First-principles data

## InAl2P2As (P3m1)
GFN1-xTB (tight binding) results
remark: without LO-TO splitting
highest-frequency Γ mode without LO–TO splitting: 396 cm^-1

## tetragonal VCu (P4/mmm), on the lattice of VPt
optPBE-vdW results
density of states within about 0.2 eV of the Fermi energy: 1.425 states/eV per atom
average Fermi velocity: 3.067 10⁵ m/s

## anti-ReO3 Cu₃N, -1.6% biaxial strain in the (110) plane
PET-OMAD-S+D3(BJ) (machine-learned potential) results
volume per atom: 12.8 Å3/atom
lab value: unstrained Cu3N (Pm-3m): volume 13.87 Å³/atom (diffraction)

## orthorhombic ordered Mg₀.₂₅Hg₀.₂₅Zn₀.₅Te (Aem2)
r²SCAN-L results
remark: doubtful: it includes the strain energy of another functional's geometry
enthalpy of formation: -0.54 eV per atom

## hexagonal Zr₃Ti₃CoSeS (P6̄)
GGA-PBEsol results
volume per atom: 16.2 Å3/atom

## Zr2NiGeSi (C2/m), +1.2% biaxial strain in the (001) plane
HISS results
density of states within about 0.2 eV of the Fermi energy: 0.390 states/eV per atom

## hexagonal MgAl₂B₆ (P6/mmm)
GGA-PBEsol results
density of states within about 0.2 eV of the Fermi energy: 0.093 states/eV per atom

## monoclinic ordered CsPt₂Se₀.₅S₂.₅ (Cm)
PET-OMat-S (machine-learned potential) results
volume per atom: 27.2 Å3/atom